Simulation summary

LiTi₂CO₂ (P6₃/mmc, #194) was studied in DFT (r2SCAN), where its net magnetic moment μ equals 0.0 μB/atom.

BiO₂ (Pbcn, #60) was studied in DFT (r2SCAN), where its net magnetic moment μ equals 0.0 μB/atom.

Ca₄Bi₂Se (Fd-3m, #227) was studied in DFT (r2SCAN), where its net magnetic moment μ equals 0.0 μB/atom.

Within DFT (r2SCAN), W4Ge (P4/nmm) is found to have a net magnetic moment μ of 0.0 μB/atom.

Ba₂MgTeO₆ (P-3m1, #164) was studied in DFT (r2SCAN), where its net magnetic moment μ equals 0.0 μB/atom.

Sc6Pd16Sn7 (Fm-3m) was studied in DFT (r2SCAN), where its net magnetic moment μ equals 0.0 μB/atom.

Within DFT (r2SCAN), TlAg2Se2 (I4/mmm) is found to have a net magnetic moment μ of 0.0 μB/atom.

V₃W₁₃SnAs (P4mm, #99) was studied in DFT (r2SCAN) (remark: the magnetic order is undecided), where its net magnetic moment μ equals 0.0 μB/atom.

Within HSEsol, In₁₅GeTe₈S₁₆ (Cm, #8) is found to have a net magnetic moment μ of 0.0 μB/atom.

Within DFT (r2SCAN), CaNb₄O₁₁ (P6₃22, #182) is found to have a net magnetic moment μ of 0.0 μB/atom.

Hg₄Ti₆Ta₄O₂₅ (P-1, #2) was studied in r2SCAN+U, where its net magnetic moment μ equals 0.0 μB/atom.

ScReIr6 (Fm-3m) was studied in DFT (r2SCAN), where its net magnetic moment μ equals 0.0 μB/atom.

Nb6AsSeS6 (Pm) was studied in DFT (r2SCAN), where its net magnetic moment μ equals 0.0 μB/atom.

Within DFT (r2SCAN), CuNi2S3 (R3m) is found to have a net magnetic moment μ of 0.0 μB/atom.

NiTiO₃ (C2/m, #12) was studied in DFT (r2SCAN) (remark: the magnetic order is undecided), where its net magnetic moment μ equals 0.4 μB/atom. When NiTiO3 (R-3) is measured, the saturation moment per atom is 0.446 μB (in a saturating field, 1.5 K, pulsed-field magnetisation).

Within HSEsol, BiSbClF7 (P-1) is found to have a net magnetic moment μ of 0.0 μB/atom.